Within GGA-PBEsol, WMoGeSi3 [Amm2, orthorhombic] is found to have a volume of 14 Å³ per atom.

In5PAs2Sb2 [C2/m, monoclinic] was studied in r²SCAN, where its volume equals 25 Å³ per atom.

ZrRuCl6 [P31m, trigonal] was studied in DFT-LDA, where its volume equals 23 Å³ per atom.

Cd2OS [I-42d, tetragonal] was studied in vdW-DF2, where its volume equals 23 Å³ per atom.

Within GFN1-xTB (tight binding), hexagonal GaP (biaxial ε_∥ = +1.2%, (10-10) plane) is found to have a volume of 23 Å³ per atom. Experimentally, unstrained GaP (F-43m) has a volume of 20.24 Å³/atom (diffraction).

Within DFT-LDA, HfPtS4 [P-3m1, trigonal] (biaxial ε_∥ = -1%, (0001) plane) is found to have a volume of 19 Å³ per atom.

GeSb2STe3 [R3m, rhombohedral] was studied in rVV10, where its volume equals 31 Å³ per atom.

Sr3Sc2O6 [I4/mmm, tetragonal] was studied in rigid-ion Morse (force field), where its volume equals 15 Å³ per atom.

LaYRu2Co2B4 [C222, orthorhombic] was studied in HSE, where its volume equals 14 Å³ per atom.

W3Ag [Cmmm] was studied in vdW-DF-cx, where its volume equals 16 Å³ per atom.

SrMgAuSi2 [I-4m2] was studied in SG4, where its volume equals 20 Å³ per atom.

Within r²SCAN, Cs2Ge2TeSeS4 [P1] is found to have a volume of 36 Å³ per atom.

Within optB88-vdW, CO2 [R-3c, rhombohedral] (at 2 GPa) is found to have a volume of 12 Å³ per atom. Experimentally, CO2 (Pa-3) at ambient pressure has a volume of 14.82 Å³/atom (150 K, diffraction).

LiSrZnF6 [P312, trigonal] was studied in PET-MAD-S 1.6 (machine-learned potential), where its volume equals 13 Å³ per atom.

Within r²SCAN, AlPOTe2Se [P1] is found to have a volume of 28 Å³ per atom.

MgInAlO4 [Imma, orthorhombic] was studied in GGA-PBEsol, where its volume equals 11 Å³ per atom.

Within GGA-PBEsol, BaAg2SnS2Se2 [C2] is found to have a volume of 26 Å³ per atom.

Ag2SnSb [R-3m, rhombohedral] was studied in r²SCAN (remark: doubtful: it relaxed to a cell whose proportions differ from the given one's by over 8%), where its volume equals 23 Å³ per atom.

Within PET-OMat-S (machine-learned potential), CaLuRh2 [P4/mmm] is found to have a volume of 20 Å³ per atom.

Within DFT-LDA, PdAg [Fd-3m, cubic] is found to have a volume of 15 Å³ per atom.

BaZrCo2 [P4/mmm, tetragonal] was studied in HSE, where its volume equals 22 Å³ per atom.

HfTiRuPtSb2 [Cc, monoclinic] (uniaxial strain ∥ [010]: +2.4%) was studied in PET-MAD-S 1.6 (machine-learned potential), where its volume equals 20 Å³ per atom.

Within r²SCAN, InAl3As4 [P3m1] is found to have a volume of 24 Å³ per atom.

Rh4CuAl5 [P-6m2, hexagonal] was studied in MACE-MPA-0 (machine-learned potential), where its volume equals 14 Å³ per atom.

GaAlB2P4 [Pm, monoclinic] (biaxial ε_∥ = -0.8%, (100) plane) was studied in PBE0, where its volume equals 16 Å³ per atom.

YMn2Ga2C [P4/mmm, tetragonal] (uniaxial strain ∥ [100]: -2%) was studied in r²SCAN, where its volume equals 15 Å³ per atom.

Within r²SCAN+rVV10, WNbRuNi [P-1, triclinic] is found to have a volume of 14 Å³ per atom.

Within GGA-PBEsol, Ca2TaN3 [C2/c] is found to have a volume of 15 Å³ per atom.

Within DFT-LDA, SnMoS4 [Cm] is found to have a volume of 19 Å³ per atom.

ZnHf4InC2 [P-6m2] was studied in GGA-PBEsol, where its volume equals 17 Å³ per atom.

Within HSE, TaCo2Al [P4/mmm] is found to have a volume of 12 Å³ per atom.

Ba2Ge3Si [P-6m2] was studied in AM05, where its volume equals 27 Å³ per atom.